Within PBE, Ta2YLaO8 in P2 (+2.4% equibiaxial strain in (001), other strain components zero) (remark: doubtful: the k-points may have missed a band edge, or a crossing of bands) is found to have a CBM effective mass of 2.07 m_e.
Within rigid-ion Morse (force field), SnTiBa2O6 in P4/mmm is found to have a bulk elastic modulus of 158 GPa.
Fe2PtNi in P3m1 was studied in PBEsol (remark: doubtful), where its magnetic moment per atom equals 1.58 μ_B/atom.
defect chalcopyrite Ga2CdSe4 (+0.75% biaxial strain parallel to (110)) was studied in r²SCAN, where its CBM effective mass equals 0.17 m_e. In experiments on unstrained Ga2CdSe4 (I-4), the electron mass is 0.14 m_e (single crystal, 13 K, analysis of measured exciton spectra).
Ni2In2SnSb in P-4m2 was studied in PBE (remark: doubtful: it includes the strain energy of another functional's geometry), where its ΔE_f equals -0.15 eV atom⁻¹.
Al8Se7S in P3m1 was studied in PBE+D3(BJ), where its hole eff. mass (directional harmonic avg.) equals 0.436 m_e.
MnNiGeSn in F-43m was studied in MS2, where its theoretical band gap E_g equals 0.00 eV.
Within rSCAN, LiNaS2 in P3m1 (+1.5% biaxial strain parallel to (0001)) is found to have a hole eff. mass (directional harmonic avg.) of 1.533 m_e.
Within PBE+D3(BJ), Hf4S7Se in P3m1 (-2.25% biaxial strain parallel to (0001)) is found to have a lattice constant a of 7.075 Å, a c of 5.872 Å, a crystallographic density D_x of 6.637 g/cm^3, a mean nearest-neighbour (NN) spacing of 2.530 Å, a minimum distance from S to its nearest neighbors of 2.518 Å and a largest S–ligand distance in the first coordination shell of 2.532 Å.
InAl2BAs4 in P3m1 was studied in PET-OMat-S (machine-learned potential), where its isotropic shear modulus μ (Hill approximation) equals 33.48 GPa, its modulus of elasticity (Hill average) equals 86.13 GPa, its C11 equals 104.4 GPa, its C12 equals 43.85 GPa, its C13 equals 40.00 GPa and its C33 equals 156.0 GPa.
NbTa4C5 in P-6m2 was studied in r²SCAN, where its D(E) averaged from about 0.2 eV below to about 0.2 eV above E_F equals 0.772 states/eV per atom, its isotropic shear modulus μ (Hill approximation) equals 132.9 GPa, its modulus of elasticity (Hill average) equals 347.3 GPa, its C11 equals 528.3 GPa, its C12 equals 175.5 GPa and its C13 equals 135.0 GPa.
Hf6Co16Ge7 in Fm-3m was studied in PBE, where its lattice constant a equals 11.51 Å. In the lab, Hf6Co16Ge7 (Fm-3m) shows a = 11.566 Å (Mg6Cu16Si7 type).
Within PBEsol, Ag4Te3 in R-3m is found to have a D(E) averaged from about 0.2 eV below to about 0.2 eV above E_F of 0.544 states/eV per atom.
Ge4SSe3 in Cc was studied in PET-MAD-S 1.6 (machine-learned potential) (remark: doubtful: it includes the strain energy of another functional's geometry), where its E − E(Pm ordering) equals -0.857 meV per atom.
Within SevenNet-l3i5 (machine-learned potential), SnAg6Sb in Pmm2 (+2% biaxial strain parallel to (001)) is found to have a volume of 19.9 Å³ per atom.
WTaS3Te in P3m1 was studied in r²SCAN+D3(BJ)-ATM, where its ΔE_f equals -0.88 eV atom⁻¹.